| Formula | Space group | Functional | Result | measured |
|---|---|---|---|---|
| KMgP | P4/nmm | AFQMC on cohesion (against r2SCAN) | cohesive energy correction ΔE_coh from AFQMC -0.03 eV/atom | - |
| hexagonal Ti2InN | P63/mmc | r²SCAN | theoretical E_g 0.00 eV | band gap 0 eV (Cr2AlC type, a metal, no gap) |
| monoclinic Rb3BAs2 | C2/c | HSE | mean atomic volume 35.3 A^3/atom | volume 34.62 Å³/atom (diffraction) |
| B1 lead monotelluride | - | HSE | theoretical smallest direct gap 1.15 eV | smallest direct gap 0.32 eV (rocksalt, 300 K, direct) |
| tetragonal CoGa2 | P4/mmm | the RPA on formation and cohesion (on r2SCAN's orbitals) | RPA cohesive energy 3.48 eV/atom | - |
| trigonal Sr5Nb4O15 | P-3c1 | HSE | theoretical E_g 4.39 eV | optical gap 4.04 eV (at an unstated temperature, from the onset of diffuse reflectance, on a powder) |
| monoclinic Mg4CdO5 | C2/m | DD-RSH-CAM with spin-orbit coupling | theoretical E_g 6.04 eV | - |
| monoclinic CsSnCl3 | P21/c | r2SCAN+rVV10 | mass per unit volume 3.59 g/cm^3; ΔE vs. competing phases -15 meV atom⁻¹; atomization energy per atom 3.36 eV/atom | density 3.46 g/cm³ (monoclinic, single crystal, X-ray density) |